Simulation summary

[DFT (r2SCAN)] Mg2H(BH4)3 (C2, no. 5): cell volume per atom = 14.9 Å³ per atom
[DFT (r2SCAN)] BaBe2(BO3)2 (C2/c, no. 15): net spin moment = 0.00 μB per atom
[DFT-PBE] RbMn4As3 (P4/mmm, no. 123): density ρ = 5.09 g cm⁻³, signed distance to the hull of all other phases (positive above) = 54 meV per atom, cohesive energy (E_coh) = 3.39 eV per atom, electronic density of states at the Fermi level N(E_F) = 0.25 per eV per atom
[hybrid DFT (HSE06)] BaCaSn (Pnma, no. 62): calculated smallest direct gap = 0.69 eV, density ρ = 4.28 g cm⁻³, signed distance to the hull of all other phases (positive above) = -61 meV per atom
[DFT (r2SCAN)] PbGd2Se4 (I-42d, no. 122): cell volume per atom = 25.4 Å³ per atom
[r²SCAN+U] MnO(OH) (P2_1, no. 4): net spin moment = 1.00 μB per atom
[r²SCAN+U] Sr3Ti2Tc2O11 (Cmm2, no. 35): cell volume per atom = 12.1 Å³ per atom
[r²SCAN+U] Ag3VF6 (C2/m, no. 12): E_form = -1.94 eV per atom
[DFT (r2SCAN)] YAP (YAlO3): density ρ = 5.35 g cm⁻³, signed distance to the hull of all other phases (positive above) = -2 meV per atom, cohesive energy (E_coh) = 6.89 eV per atom; vs experimental value: density 5.37 g/cm³ (perovskite, single crystal)
[r²SCAN+rVV10] AsO2 (Pnma, no. 62): cell volume per atom = 13.4 Å³ per atom; vs experimental value: volume 13.63 Å³/atom (diffraction)
[DFT (r2SCAN)] URhAl (P-62m, no. 189): max. atomic moment = 2.02 Bohr magnetons, magnetization = 0.00 T, modulus of the electron spin polarization P(E_F) = 0.0 %, energy by which FM order is favored over the best competing order = -21 meV per magnetic atom; vs experimental value: ordered moment 0.94 μB (ZrNiAl type, for U, polarized neutron diffraction), saturation moment per atom 0.35 μB (single crystal, 2 K, SQUID magnetometry)
[HSE06+D3] Hg3(AsO4)I (R3, no. 146): calculated electronic band gap = 2.61 eV
[DFT-PBE] Ta5Te4S4 (F-43m, no. 216): density ρ = 7.56 g cm⁻³, signed distance to the hull of all other phases (positive above) = 235 meV per atom, cohesive energy (E_coh) = 5.29 eV per atom, electronic density of states at the Fermi level N(E_F) = 1.10 per eV per atom
[G0W0 with the Bethe-Salpeter equation (from r²SCAN)] K2Ge4O9 (P6_3/m, no. 176) (remark: estimated for the indirect exciton, with the direct one at 5.51 eV): calculated G0W0+BSE optical gap = 5.30 eV
[G₀W₀@r²SCAN] inverse spinel Mg2SnO4 (Imma, no. 74): calculated E_g,dir − E_g (G0W0, no excitonic effects) = 0.00 eV
[DFT (r2SCAN)] HfIr (P31m): net spin moment = 0.00 μB per atom